Computed values

Calculations on tetragonal Zr2Cu in I4/mcm with r²SCAN yield a net magnetization of 0.00 μB/atom.
Calculations on PdP4S5 in Cm with r2SCAN+rVV10 (remark: without LO-TO splitting) yield an ω_max(Γ) of 497 1/cm.
Calculations on trigonal MgPtI6 in P312 with optB86b-vdW yield a crystal density of 5.61 g/cm3.
Calculations on Sc3GaBr3 in Pm-3m with r2SCAN+rVV10 yield a net magnetization of 0.00 μB/atom.
With r2SCAN, of the electrons alone, at long wavelengths, we obtain for Sr2PdTiO6 in C2/m a refr. index of 2.787 and a linear birefringence of 0.025.
Calculations on LiCuAl2 in P4/mmm with r²SCAN yield an energy width of the hyperbolic regime of 0.00 eV, a CIE 1976 a,b chroma of 4, a L* of 88, a CIELAB a* of 2, a colour coordinate b* of 3 and a minimum plasma frequency over polarization directions of 7.18 eV.
Calculations on rhombohedral Rb2BiSbTe4 in R-3m with r2SCAN+rVV10 (remark: without LO-TO splitting) yield an ω_max(Γ) of 157 1/cm.
With r²SCAN, we obtain for orthorhombic TiVZnB2 in Amm2 a crystal density of 5.86 g/cm3, a signed distance to the hull of all other phases (positive above) of 128 meV atom⁻¹, a crystal binding energy relative to isolated atoms of 5.30 eV/atom and an electronic DOS g(EF) of 0.45 per eV per atom.
Calculations on tetragonal In2IBr in P4/mmm with r2SCAN+rVV10 yield a crystal density of 5.49 g/cm3, a signed distance to the hull of all other phases (positive above) of 57 meV atom⁻¹ and a crystal binding energy relative to isolated atoms of 2.63 eV/atom.
With a learned potential, which relaxed it where DFT didn't, we obtain for cubic Ag3PbO4 in Pm-3m a MLIP equilibrium volume V0 of 12.96 A^3/atom, a formation energy after relaxation with a machine-learned potential only of -0.219 eV/atom and an energy above hull after MLIP-only relaxation of 203 meV atom⁻¹.
Calculations on rhombohedral GaGeTe3 in R-3 with r2SCAN+rVV10, averaged at 300 K yield an avg. mh* of 0.40 mₑ.
Calculations on orthorhombic GaThN in Cmcm with r²SCAN yield a formation enthalpy of -1.28 eV/atom.
With Boltzmann transport at a constant relaxation time (r2SCAN's bands fitted to HSE06's, with spin-orbit coupling), we obtain for hexagonal Cs2Ni3S4 in P63/mmc (temperature: 600, bands: hse06, doping: 21) a CRTA Seebeck coefficient α at a p-type doping level of 10²¹ cm⁻³ and 600 K of 109 uV/K, a conductivity effective mass m*c at 600 K for a hole concentration of 10²¹ cm⁻³ of 1.58 mₑ, a Nv*K* (p = 10²¹ cm⁻³, T = 600 K) of 1.4, a p-type PF_max (600 K, τ = 10 fs) of 25.1 μW/(cm K²), a p-type PF_max (best axis, 600 K, τ = 10 fs) of 37.6 μW/(cm K²) and a peak σS² along the most favourable axis relative to σS² along the least favourable axis at equal p-type doping (600 K) of 1000.
With GW (G₀W₀@r2SCAN), we obtain for triclinic MgSnF4 in P-1 (start: r²SCAN) a computed energy gap of 6.20 eV.
Calculations on monoclinic Rh2SiP in P21/m with GGA-PBEsol yield a formation enthalpy of -0.85 eV/atom.
With r²SCAN, we obtain for orthorhombic KNaLuF5 in Ama2 an electronic dielectric constant of 2.05.
Calculations on hexagonal ScMoC2 in P63/mmc with GGA-PBEsol yield a crystal density of 6.32 g/cm3 and an electronic DOS g(EF) of 0.68 per eV per atom.
With r2SCAN+rVV10, we obtain for cubic CaY3 in Pm-3m (remark: the magnetic order is undecided) a net magnetization of 0.00 μB/atom.
Calculations on monoclinic Ba2CaUO6 in P21/c (temperature: 300) with Boltzmann equation in r2SCAN yield a lattice thermal conductivity (κxx + κyy + κzz)/3 at 300 K (r2SCAN, BTE) of 1.62 W/(m K).
With HSE, we obtain for monoclinic dithulium trisulfide in P21/m (remark: 4f levels left out) a computed Eg^dir of 1.98 eV.
Calculations on half-Heusler TaFeSb in F-43m with r2SCAN, fully quasi-harmonic yield a direction-averaged CLTE at 300 K (full QHA with r2SCAN) of 6.5 ppm/°C.
With r²SCAN, we obtain for Cs4HgP2 in R-3m a crystal density of 4.16 g/cm3, a signed distance to the hull of all other phases (positive above) of -75 meV atom⁻¹ and a crystal binding energy relative to isolated atoms of 1.91 eV/atom.
Calculations on C11b Zr2Pd with r²SCAN yield a mean atomic volume of 20.0 A^3/atom. In the lab, it shows a volume of 19.87 Å³/atom (diffraction).
With r2SCAN+rVV10, we obtain for orthorhombic sulfur(II) chloride in Aea2 a formation enthalpy of -0.22 eV/atom.